1T-tantalum disulfide (-0.5% uniaxial strain along [1-100]) was studied in DFT (LDA) (remark: without LO-TO splitting), where its highest-frequency Γ mode without LO–TO splitting equals 384 1/cm. Measurements on unstrained TaS2 (2H, P63/mmc) find a highest zone-centre phonon of 404 cm⁻¹ (single crystal, 300 K, Raman spectroscopy).
L-antimony(III) oxyfluoride was studied in PBE+D3(BJ) (remark: without LO-TO splitting), where its highest-frequency Γ mode without LO–TO splitting equals 593 1/cm.
orthorhombic Sc₄In₂BN₇ in Imm2, No. 44 was studied in MACE-MPA-0 (machine-learned potential) (remark: without LO-TO splitting), where its highest-frequency Γ mode without LO–TO splitting equals 622 1/cm.
L12 Ni₃Fe was studied in DFT-r2SCAN (remark: without LO-TO splitting), where its highest-frequency Γ mode without LO–TO splitting equals 289 1/cm.
rhombohedral TaNaS₃ in R3c, No. 161 was studied in PET-OMAD-S+D3(BJ) (machine-learned potential) (remark: without LO-TO splitting), where its highest-frequency Γ mode without LO–TO splitting equals 483 1/cm.
trigonal GaInCu₂O₄ in P3̄m1, No. 164 was studied in MACE-MPA-0 (machine-learned potential) (remark: without LO-TO splitting), where its highest-frequency Γ mode without LO–TO splitting equals 658 1/cm.
Within DFT-PBE, tetragonal NiCo₂Si₆ in I4/mmm, No. 139 (remark: without LO-TO splitting) is found to have a highest-frequency Γ mode without LO–TO splitting of 398 1/cm.
4H-germanium carbide (+2% biaxial strain in the (0001) plane) was studied in DFT-PBEsol (remark: without LO-TO splitting), where its highest-frequency Γ mode without LO–TO splitting equals 756 1/cm.
Within SevenNet-0 (machine-learned potential), hexagonal CuCaSi in P6̄2m, No. 189 (remark: without LO-TO splitting) is found to have a highest-frequency Γ mode without LO–TO splitting of 311 1/cm.
Within PET-MAD-S 1.6 (machine-learned potential), MgCd4S5 in I-4 (remark: without LO-TO splitting) is found to have a highest-frequency Γ mode without LO–TO splitting of 340 1/cm.
Within MACE-MPA-0 (machine-learned potential), monoclinic Ta₂ScLaO₈ in P2, No. 3 (remark: without LO-TO splitting) is found to have a highest-frequency Γ mode without LO–TO splitting of 784 1/cm.
Within PET-MAD-S 1.6+D3(BJ) (machine-learned potential), rhombohedral Sb₂Se₂Te in R3̄m, No. 166 (+1% biaxial strain in the (0001) plane) (remark: without LO-TO splitting) is found to have a highest-frequency Γ mode without LO–TO splitting of 202 1/cm.
cubic NiMoRuCu in F4̄3m, No. 216 was studied in PET-OMat-S (machine-learned potential) (remark: without LO-TO splitting), where its highest-frequency Γ mode without LO–TO splitting equals 213 1/cm.
Within DFT (LDA), TaGeC2 in P63mc (on the lattice of TaSiC2) (remark: without LO-TO splitting) is found to have a highest-frequency Γ mode without LO–TO splitting of 724 1/cm.
cubic niobium monocarbide in Fm3̄m, No. 225 (on the lattice of HfC) was studied in SevenNet-l3i5 (machine-learned potential) (remark: without LO-TO splitting), where its highest-frequency Γ mode without LO–TO splitting equals 377 1/cm. Experimentally, unstrained NbC (Fm-3m) has a zone-centre TO phonon of 17 THz, or 567 cm⁻¹ (zone-centre optical mode, TO and LO not distinguished).
Within GFN1-xTB (tight binding), tetragonal Si₂GeSn in P4̄m2, No. 115 (remark: without LO-TO splitting) is found to have a highest-frequency Γ mode without LO–TO splitting of 351 1/cm.
Within DFT-PBEsol, trigonal Ga₂NP in P3m1, No. 156 (+2.4% uniaxial strain along [0001], other dimensions held) (remark: without LO-TO splitting) is found to have a highest-frequency Γ mode without LO–TO splitting of 537 1/cm.
NaNbS2 in P63/mmc (-2.25% biaxial strain in the (0001) plane) was studied in rVV10 (remark: without LO-TO splitting), where its highest-frequency Γ mode without LO–TO splitting equals 408 1/cm.
tetragonal GaSc₂YN₄ in P4mm, No. 99 was studied in MACE-MPA-0 (machine-learned potential) (remark: without LO-TO splitting), where its highest-frequency Γ mode without LO–TO splitting equals 592 1/cm.
trigonal Zn₃SeTe₂ in P3m1, No. 156 was studied in PET-OMAD-S (machine-learned potential) (remark: without LO-TO splitting), where its highest-frequency Γ mode without LO–TO splitting equals 215 1/cm.
Within PET-OMAD-S (machine-learned potential), MgHg2Se3 in Immm (remark: without LO-TO splitting) is found to have a highest-frequency Γ mode without LO–TO splitting of 192 1/cm.
Within SevenNet-0 (machine-learned potential), cubic Rh₂MnGe in Fm3̄m, No. 225 (on the lattice of MnCo2Ge) (remark: without LO-TO splitting) is found to have a highest-frequency Γ mode without LO–TO splitting of 291 1/cm.
Within PET-OMAD-S (machine-learned potential), a 2D slab of ZrSeTe (remark: without LO-TO splitting) is found to have a highest-frequency Γ mode without LO–TO splitting of 241 1/cm.
Within DFT-PBE, orthorhombic CdZn₂O₃ in Cmc2₁, No. 36 (+2% biaxial strain in the (001) plane) (remark: without LO-TO splitting) is found to have a highest-frequency Γ mode without LO–TO splitting of 481 1/cm.